Computed values

| Crystal | Space group | Functional | Remark | Theoretical energy gap [eV] | measured |
|---|---|---|---|---|---|
| cubic V3Mn4Al | Im-3m, #229 | r2SCAN | - | 0.00 | - |
| sillimanite (Al2SiO5) | - | r2SCAN | - | 5.96 | band gap 9.1 eV (single crystal, XPS valence edge plus core-level electron energy loss onset) |
| monoclinic Rb2Hg3Br8 | C2/m, #12 | HSE06 | - | 3.48 | - |
| rhombohedral Bi3AsTe6 | R3m, #160 | HSE06 with spin-orbit coupling | - | 0.07 | - |
| orthorhombic K2ZnO2 | Ibam, #72 | HSE06 | - | 3.82 | - |
| orthorhombic Ho3AlC3 | Pmma, #51 | r2SCAN+rVV10 | 4f levels left out | 0.00 | - |
| VBe16Sn7Ge8As32 | P-4 | r2SCANh | - | 0.77 | - |
| Cd2Si2AsP3 | C2 | HSE06 | - | 1.91 | - |
| tetragonal CuCd2GaTe4 | I-42m, #121 | DD-r2SCANH with spin-orbit coupling | - | 1.09 | - |
| triclinic Bi2O2(SO3) | P1, #1 | HSE06 | - | 3.27 | - |
| orthorhombic Tl2SnO3 | Pnma, #62 | HSE06 | - | 1.76 | - |
| Mg4TiN4 | P-1 | HSE06 | - | 2.82 | - |